[PET-OMat-S (machine-learned potential)] AlGa2Sb3 (space group C2/m, no. 12): volume per atom = 23.8 Å³/atom
[PBE+D3(BJ)] ordered InP0.25Sb0.75 (space group P3m1, no. 156): DOS near E_F (about ±0.2 eV) = 0.057 states/eV per atom
[LDA] Si2Ta (space group I4/mmm, no. 139): density of states at the Fermi energy = 0.283 states/eV per atom, ⟨v_F⟩ = 7.650 10⁵ m/s
[PBE] TiFe3Co2 (space group Cmmm) (remark: doubtful): E_form = -0.12 eV/atom
[PET-OMAD-S (machine-learned potential)] Br6Rb2Se (space group Fm-3m, no. 225), cell parameters taken from K2SeBr6: G_Hill = 8.39 GPa, modulus of elasticity (Hill average) = 21.56 GPa, elastic modulus C11 = 24.28 GPa, elastic modulus C12 = 12.88 GPa, elastic modulus C44 = 10.87 GPa, VRH Poisson's ratio = 0.285
[Vashishta (force field)] zinc-blende InP (space group F-43m, no. 216), -0.5% isotropic strain within the (001) plane: volume per atom = 25.2 Å³/atom; vs experiment: unstrained InP (F-43m): volume 25.41 Å³/atom (diffraction)
[PET-OMat-S (machine-learned potential)] L10 AuCu (space group P4/mmm, no. 123), -1% isotropic strain within the (001) plane: lowest zone-center optical phonon frequency (negative if imaginary) = 142.6 cm^-1
[PET-OMat-S (machine-learned potential)] Hg2ZnSTe2 (space group P3m1) (remark: without LO-TO splitting): highest optical phonon frequency at Γ = 238 cm^-1
[r2SCAN+D3(BJ)] NbO10PTa2 (space group Amm2, no. 38) (remark: doubtful): harmonic average of the effective mass of holes over crystal directions = 2.600 m0
[PBEsol] AgCu3In2 (space group Amm2), -1.2% biaxial strain in the (001) plane: cell parameter a = 4.526 Å, lattice parameter b = 4.549 Å, lattice parameter c = 9.005 Å, ρ = 9.461 g cm⁻³, mean nearest-neighbour distance = 2.644 Å, minimum first-shell distance around Ag = 2.607 Å
[PBE] Ba2O6SnTi (space group P4/mmm, no. 123), +3% isotropic strain within the (001) plane (remark: without LO-TO splitting): highest optical phonon frequency at Γ = 692 cm^-1
[PBEsol] ordered SrTi0.5Hf0.5O3 (space group P4/mmm, no. 123): E_form = -3.34 eV/atom
[GW (G₀W₀@PBE)] AsBGaP (space group R3m, no. 160): computed band gap E_g = 1.37 eV
[WC] ordered Mg0.5Cd0.5ScV (space group Cmmm, no. 65), +1.6% isotropic strain within the (001) plane: DOS near E_F (about ±0.2 eV) = 0.625 states/eV per atom
[LDA] CuNiO4 (space group Amm2, no. 38): volume per atom = 8.6 Å³/atom
[PBE] CGaLi (space group P6_3/mmc, no. 194): lowest zone-center optical phonon frequency (negative if imaginary) = -43.78 cm^-1, mean high-frequency relative permittivity = 11.24, n_avg (long-wavelength limit, mean over directions) = 3.352